With PET-OMat-S (machine-learned potential), we obtain for NiCo3Si8 in No. 12 (biaxially strained by +1.5% in the (100) plane) a strain energy of 4.599 meV per atom and a mean in-plane stress (negative in compression) of 3.686 GPa.
With GGA-PBEsol, we obtain for Zn2SSe in No. 156 (biaxially strained by +2% in the (11-20) plane) a me* of 0.12 m₀.
With r2SCAN meta-GGA, we obtain for GeGa2Se2Te2 in I-4m2 (on the lattice of GeSc2Se2Te2) a mean nearest-neighbor separation of 2.705 Å and a Ga-site bond length averaged over the 6 nearest neighbours of 2.825 Å.
Calculations on Cd8S2Se3Te3 in No. 6 with GGA-PBEsol (remark: doubtful: the gap is so narrow that the bands may be inverted) yield a me* of 0.06 m₀.
Calculations on tetragonal perovskite SRO in No. 140 with GGA-PBE yield a volume of 12.4 Å³ per atom. Experiment gives SrRuO3 (Pnma) a volume of 12.08 Å³/atom (diffraction).
With revTPSS, we obtain for Fe3Si in Pm-3m a computed VBM–CBM gap of 0.00 eV. Experiment gives Fe3Si (Fm-3m) a band gap of 0 eV (metallic, no gap).
With rSCAN, we obtain for rhombohedral BFO (uniaxial [0001] strain of +1%) (remark: not the ground state) a largest local magnetic moment (spin contribution) of 4.121 μB, a strain energy of 0.413 meV per atom and a uniaxial normal stress (compression negative) of 1.287 GPa. Experimentally, BiFeO3 (R3c) has an ordered moment of 3.9 μB (for Fe, give or take 0.2, including the spin that spreads onto neighbouring oxygen, at 5 K, by inelastic neutron scattering, on a single crystal).
With DFT-LDA, we obtain for InB3Al2N6 in P3m1 a me* of 0.96 m₀.
With DFT-LDA, we obtain for Fe4RuPd in No. 67 (biaxially strained by +2.4% in the (001) plane) a near-Fermi-level density of states (DOS, window half-width ≈ 0.4 eV) of 1.030 states/eV per atom, a spin polarization around the Fermi energy of -16.93 % and a largest local magnetic moment (spin contribution) of 2.796 μB.
Calculations on face-centered cubic cobalt (ISPIN = 1) with TPSS yield a computed VBM–CBM gap of 0.00 eV. Experiment gives Co (A1, Fm-3m) a band gap of 0 eV (metallic, no gap).
Calculations on HgCu2SiO4 in No. 164 with r2SCAN meta-GGA yield a magnetic moment per atom of 0.06 μ_B/atom.
Calculations on Li4SiGeO6 in No. 8 (uniaxial [001] strain of -1.2%) with GGA-PBEsol yield a volume of 10.2 Å³ per atom.
Calculations on NiTiGe2 in No. 31 (uniaxial [100] strain of -2.25%) with SevenNet-0 (machine-learned potential) (remark: doubtful: it relaxed to a cell whose proportions differ from the given one's by over 8%) yield a volume of 14.8 Å³ per atom.
Calculations on Pb5Ge3Si2 in No. 8 with r2SCAN meta-GGA yield a near-Fermi-level density of states (DOS, window half-width ≈ 0.2 eV) of 0.142 states/eV per atom.
Calculations on HgMgSe2 in No. 186 with PET-MAD-S 1.6 (machine-learned potential) (remark: without LO-TO splitting) yield a maximum zone-center phonon frequency (no LO-TO splitting) of 311 cm^-1.
Calculations on Ge3Si3N8 in C2 (-1% biaxial strain in the (010) plane) with GGA-PBE yield a longest Si bond length in the first coordination shell of 1.768 Å and a relative change in the (010) interplanar spacing of 1.061 %.
Calculations on Sr6N2BiP in No. 225 with GGA-PBE yield a lowest zone-centre optic mode frequency (negative when imaginary) of -43.62 cm^-1.
Calculations on Bi2AlGa in No. 8 with r2SCAN meta-GGA (remark: doubtful: it includes the strain energy of another functional's geometry) yield an enthalpy of formation of 0.01 eV atom⁻¹.
With GGA-PBE, we obtain for Cr7HfLu in No. 166 a volume of 14.5 Å³ per atom.
Calculations on WTaO4 in No. 31 with DFT-LDA yield a near-Fermi-level density of states (DOS, window half-width ≈ 0.4 eV) of 0.379 states/eV per atom.
With GGA-PBE, we obtain for SnS2 in Fd-3m an incompressibility of 37 GPa. In experiments on SnS2 (P-3m1), the bulk modulus is 27.9 GPa.
Calculations on ZnCdMgO3 in No. 156 with SevenNet-0 (machine-learned potential) yield a lowest zone-centre optic mode frequency (negative when imaginary) of 34.78 cm^-1.
With GGA-PBE, we obtain for Al5Ag2Ni in No. 25 (biaxially strained by -2.4% in the (001) plane) a near-Fermi-level density of states (DOS, window half-width ≈ 0.2 eV) of 0.401 states/eV per atom.
With HSE06@PBE, we obtain for SnSi2O6 in No. 5 (using the GeSi2O6 cell parameters) a computed Eg^dir of 5.396 eV.
Calculations on chalcopyrite zinc germanium arsenide with PET-OMat-S (machine-learned potential) yield a lowest zone-centre optic mode frequency (negative when imaginary) of 70.38 cm^-1.
Calculations on Zr2SrBaO6 in No. 38 (biaxially strained by +4.5% in the (001) plane) with SevenNet-l3i5 (machine-learned potential) yield a strain energy of 48.73 meV per atom and a mean in-plane stress (negative in compression) of 10.81 GPa.
Calculations on B2 RuTi (biaxially strained by -1.6% in the (110) plane) with GGA-PBEsol yield a near-Fermi-level density of states (DOS, window half-width ≈ 0.2 eV) of 0.267 states/eV per atom, an average vF of 6.791 10⁵ m/s, a strain energy of 9.644 meV per atom and a mean in-plane stress (negative in compression) of -6.974 GPa.
With GLLB-SC, we obtain for Na2ClBr in No. 166 a computed VBM–CBM gap of 8.02 eV.
With rev-vdW-DF2, we obtain for Zn3GeO4 in Cm (at 3 GPa) a crystallographic density Dx of 5.699 g/cc, a mean nearest-neighbor separation of 1.974 Å and an average distance from the Zn site to its first coordination shell of 2.202 Å.
Calculations on WMoTe4 in P-3m1 (+1.5% biaxial strain in the (0001) plane) with rev-vdW-DF2 (remark: doubtful) yield a strain energy of 5.126 meV per atom.
With GGA-PBE, we obtain for NbBi in I41md (+0.8% biaxial strain in the (001) plane) a lattice constant a of 3.885 Å, a c of 12.42 Å, a crystallographic density Dx of 10.69 g/cc, a mean nearest-neighbor separation of 2.898 Å, a shortest Nb nearest-neighbour distance of 2.898 Å and a longest Nb bond length in the first coordination shell of 2.909 Å.
With GGA-PBE, we obtain for GeSi3O8 in No. 5 (under biaxial strain of +4.5% in the (001) plane, other dimensions fixed) a computed VBM–CBM gap of 4.36 eV.